First-principles data

(001)-oriented cadmium(II) chloride surface in Pnnm, orthorhombic, 9.7 Å film by LDA => computed E_g (direct) 2.239 eV [experiment: bulk CdCl2 (R-3m): band gap = 6.4 eV (single crystal, near-normal-incidence reflectance)]
Bi4S3Te3, arsenic on the sulfur site (AsS) (3-fold site) in a sheet, 1 in 6 by PBE => unit-cell parameter a 4.230 Å, unit-cell edge length b 7.378 Å, thickness between the outermost atoms 7.383 Å, average bond length at the dopant site (3 nearest neighbors) 2.844 Å, relative change in area per atom -0.011 %
Al3PAs2 in Imm2, neutral As-on-P antisite, 30-atom cell by HSE06@PBE => computed largest spacing between adjacent energy levels near the Fermi level 2.122 eV, computed occupied-unoccupied gap 2.122 eV
Nb2O5 in Cmmm by SevenNet-l3i5 (machine-learned potential) => atomic volume 14.4 Å3/atom [experiment: Nb2O5 (C2/c): volume = 11.91 Å³/atom (diffraction)]
(010)-oriented IrMoO5 surface in Amm2, orthorhombic, 5.9 Å film by PET-MAD-S 1.6 (machine-learned potential) => surface energy γ 0.98 J/m2
K3RbPd6Te8 in C2, monoclinic by PBE => atomic volume 31.8 Å3/atom
CSi3 in P3m1, trigonal, arsenic on the silicon site (AsSi) (next to 1 C), 1 in 27 by GFN1-xTB (tight binding) => electronic density of states near the Fermi level (within about 0.4 eV) 0.257 states/eV per atom
(010)-oriented MgZn3O4 surface in Amm2, orthorhombic, 11.9 Å film by PBE => electron affinity (EA) 5.82 eV
full-Heusler MnRh2Ti, neutral rhodium vacancy (VRh), 32-atom cell by PBEsol => average outward movement of the atoms coordinating the defect site -0.093 Å, displacement d_max of the most displaced host atom 0.100 Å
Zn5SeTe4 in Imm2 by Stillinger-Weber (force field) (remark: without LO-TO splitting) => highest optical phonon frequency at Γ 307 1/cm
Co2PtNiSi4 in Pm, monoclinic, aluminum on the silicon site (AlSi) (site 1 of 4), 25% Al by r2SCAN => unit-cell parameter a 5.278 Å, unit-cell edge length b 3.180 Å, cell parameter along the c axis 6.062 Å, average bond length at the dopant site (8 nearest neighbors) 2.492 Å, relative change in volume per atom 1.742 %
BiSbSeTe2 in R3m, rhombohedral, freestanding sheet, 3 layers by HSE06@PBE (remark: doubtful) => ionisation energy 5.02 eV
CaPd2P2 in I4/mmm, tetragonal by PBEsol => atomic volume 16.3 Å3/atom
RbCd4As3 in C2/m, monoclinic by PET-OMAD-S (machine-learned potential) => atomic volume 26.5 Å3/atom [experiment: RbCd4As3 (R-3m): volume = 26.70 Å³/atom (200 K, diffraction)]
(110)-oriented B3 aluminium phosphide surface, 9.7 Å film by PBEsol => ionisation energy 5.72 eV
tetragonal tungstic oxide in P4/ncc, tetragonal, vanadium on the tungsten site, 1 in 8 by LDA+U (remark: doubtful: the cells may differ in a second way, such as a distortion that only some of them made, so their differences needn't come from the stated change) => computed largest spacing between adjacent energy levels near the Fermi level 1.092 eV, computed occupied-unoccupied gap 0.000 eV [experiment: undoped WO3 (phase not stated): band gap = 2.7 eV (indirect, approximate)]
(010)-oriented Ta2WCN2 surface in Amm2, orthorhombic, 5.8 Å film by PBEsol => surface energy γ 3.64 J/m2
(110)-oriented bcc tantalum metal surface, 11.6 Å film by r2SCAN => avg. NN distance r_NN 2.793 Å, film thickness measured between the outermost atomic centers 9.124 Å, shortest nearest-neighbor distance 2.776 Å
Mg2CdZnTe4 in Cm, monoclinic, neutral tellurium vacancy (VTe) (next to 3 Mg and 1 Zn), 32-atom cell by PBE0 => computed largest spacing between adjacent energy levels near the Fermi level 2.605 eV, computed occupied-unoccupied gap 2.605 eV
AlGaB2N4 in Amm2 by HSE06@PBE => computed band gap 4.47 eV
SnZnSe2 in R3m by PBE+D3(BJ) => lowest optical phonon frequency at Γ (imaginary shown as negative) 33.07 1/cm
In3Se2S in Cm, monoclinic by optB88-vdW => computed band gap 0.44 eV
(10-10)-oriented tantalum mononitride surface in P-62m, hexagonal, 7.4 Å film by r²SCAN+SOC => E_vac − E_F 4.47 eV [experiment: TaN (phase not stated): work function = 4.3 eV (film, approximate, gate metal)]
SnSiO4 in P-421m, (100) surface, 6.8 Å film by LDA (remark: doubtful: it includes the strain energy of another functional's geometry) => surface energy γ 1.46 J/m2
BaNi2PAs in I4mm, tetragonal by LDA (remark: doubtful: it includes the strain energy of another functional's geometry) => formation enthalpy -0.79 eV/atom
copper gallium selenide in P3m1, trigonal, zinc on the gallium site (ZnGa), 1 in 9 by PBEsol => substitutional energy -0.68 eV
(010)-oriented Fe2CoPt surface in Immm, orthorhombic, 4.3 Å film by PBE => avg. NN distance r_NN 2.469 Å, film thickness measured between the outermost atomic centers 2.521 Å, shortest nearest-neighbor distance 2.456 Å
(110)-oriented MoGeSi surface in I4mm, tetragonal, 4.6 Å film by LDA => electronic density of states near the Fermi level (within about 0.2 eV) 0.727 states/eV per atom
(100)-oriented bismuth oxyselenide surface in I4/mmm, tetragonal, 7.7 Å film by r2SCAN (remark: doubtful: it includes the strain energy of another functional's geometry) => surface energy γ 0.52 J/m2
(001)-oriented ReSTe surface in F-43m, cubic, 5.1 Å film by HSE06 => computed band gap 0.00 eV
Mg3Zn2O5 in R-3m, rhombohedral, neutral zinc vacancy (VZn), 40-atom cell, from the pure elements by PBE (remark: doubtful: it includes the strain energy of another functional's geometry) => ΔE_f 4.47 eV
AlCu in R-3m, rhombohedral by PBE => atomic volume 14.0 Å3/atom [experiment: AlCu (C2/m): volume = 14.03 Å³/atom (diffraction)]